Computed values

Q: What does LDA give for NaScSe2O6 [Pnma, #62] (+4.5% shear strain between [010] and [100])?
A: The computed band-gap energy is 3.73 eV.
Measurements on unstrained NaScSe2O6 (Pnma) find an optical gap of 5.5 eV (298 K, UV-vis diffuse reflectance).

Q: What does RPBE give for RuNiAl2 [P4/mmm] (+2% biaxial strain in the (110) plane, other dimensions held)?
A: The near-Fermi-level density of states (DOS, window half-width ≈ 0.2 eV) is 0.372 states/eV per atom, the average vF is 5.022 10⁵ m/s, the strain energy is 12.75 meV atom⁻¹ and the avg. in-plane stress (+ = tension) is 7.377 GPa.

Task: estimate the LDA result for the scandium indium aluminum nitride Sc2InAl3N6 [Amm2, #38] (remark: doubtful).
Answer: effective mass of electrons 0.31 m_0

Q: What does PET-MAD-S 1.6+D3(BJ) (machine-learned potential) give for Ba2ZnBi2 intermetallic [Ibam, #72]?
A: The formation energy from the elements is -0.95 eV/atom.

Q: What does PBE+D3(BJ) give for ZnSiN2 [P3m1, #156] (+2.4% biaxial strain in the (0001) plane)?
A: The strain energy is 13.74 meV atom⁻¹ and the avg. in-plane stress (+ = tension) is 8.406 GPa.

Q: What does MACE-MPA-0 (machine-learned potential) give for Sc2ZnSiO6 [P-6m2, #187]?
A: The average volume per atom is 11.5 Å³/atom.

Q: What does SevenNet-l3i5 (machine-learned potential) give for In2Al2PSb3 [Pmm2]?
A: The G_VRH is 19.94 GPa, the polycrystalline Young's modulus (Hill) is 52.43 GPa, the isotropic Poisson ratio (VRH) is 0.315, the empirical Vickers hardness estimate is 3.011 GPa, the longitudinal acoustic velocity (polycrystalline average) is 3.986 km s⁻¹ and the transverse elastic wave velocity in the polycrystal is 2.073 km s⁻¹.

Task: estimate the PBE result for the lead zirconium oxide PbZrO3 [Pnma, #62].
Answer: energy relative to the Amm2 phase 5.37 meV atom⁻¹

Task: estimate the LAK result for the gallium aluminum phosphide GaAlP2 [P-4m2, #115].
Answer: effective mass of electrons 0.56 m_0

Q: What does GFN1-xTB (tight binding) give for SnGeSi14 [P-42m, #111] (-4.5% uniaxial strain along [100])?
A: The average volume per atom is 22.3 Å³/atom.

Q: What does r2SCAN+D3(BJ) give for the potassium scandium titanium oxide KScTi2O6 [Amm2, #38]?
A: The harmonic average of the effective mass of holes over crystal directions is 1.610 m_0.

Q: What does LDA give for Ni [Fm-3m] (spins ferromagnetic)?
A: The largest local magnetic moment (spin contribution) is 0.605 μ_B.
Experiment gives Ni (Fm-3m) an ordered moment of 0.62 μB (for Ni, neutron scattering).